According to r²SCAN+U+rVV10, the (110) surface of Cs3CoBr5 [I4/mcm] (ending in half a plane of Cs2Br2 over Cs) has a surface energy of 0.29 J/m².
According to r2SCAN, Ba2InRuO6 [P-3m1] has a formation energy of -2.19 eV per atom.
According to r2SCAN, the (001) surface of D022 TaAl3 [I4/mmm] (ending in TaAl over 2 Al) has a work function of 4.52 eV. Experimentally, TaAl3 (phase not stated) has a work function of 3 eV (1500 K, approximate).
According to HSE06, the (120) surface of ZnAlON [Pca21] (ending in Zn0.5O0.5 (out of ZnAlON) over Zn0.5AlO0.5N (out of ZnAlON) and ZnAlON, from the bulk band edges) has an electron affinity of 3.11 eV.
At the HSE06 level, P vacancy in In4AsP3 [P-43m] shows a transition level above valence band (+3/+1) of 0.18 eV, a transition level below conduction band (+3/+1) of 0.96 eV, a transition level above valence band (+1/-1) of 0.84 eV and a transition level below conduction band (+1/-1) of 0.30 eV.
At the r²SCAN+rVV10 with HSE06 band edges level, the As_{i} defect in Ca3AsCl3 [#221] shows a transition level above valence band (+1/-1) of 0.51 eV, a transition level below conduction band (+1/-1) of 2.22 eV, a transition level above valence band (-1/-2) of 1.88 eV, a transition level below conduction band (-1/-2) of 0.85 eV, a transition level above valence band (-2/-3) of 2.15 eV and a transition level below conduction band (-2/-3) of 0.57 eV.
At the r2SCAN level, the (100) surface of Ca2P2S6 [#14] (S-terminated, with S and Ca beneath, from the bulk band edges) shows an ionization potential of 6.31 eV.
At the r2SCAN level, dilute-limit Co incorporation in L10 iron palladium (remark: it replaces Fe) shows a heat of solution at saturation of 0.65 eV, a change of volume of -0.7 Å³ per solute atom and a solute moment of 2.1 μB.
According to r²SCAN with HSE06 band edges, the Ta_{Mo} defect in rubidium molybdenyl iodate [#33] (Δμ from equilibrium with the host's decomposition products) has a formation energy with Fermi level at valence band top (charge +1) of 0.33 eV, a formation energy with Fermi level at valence band top (charge 0) of 1.51 eV and a formation energy with Fermi level at valence band top (charge -1) of 2.98 eV.
According to r²SCAN+U, 2H-cuprous chromite has a formation energy of -1.75 eV per atom. Experimentally, CuCrO2 (delafossite 3R, R-3m) has a formation enthalpy of -670.8 kJ/mol (powder, 298 K, third-law analysis of literature emf data with measured heat capacity).
According to r²SCAN with HSE06 band edges, the O_{As} defect in iron diarsenide [#58] has a unpaired electrons (charge +1) of 2.
According to HSE06, the Be_{B} defect in beta-yttrium(III) borohydride has a transition level above valence band (+1/-1) of 3.93 eV and a transition level below conduction band (+1/-1) of 1.96 eV.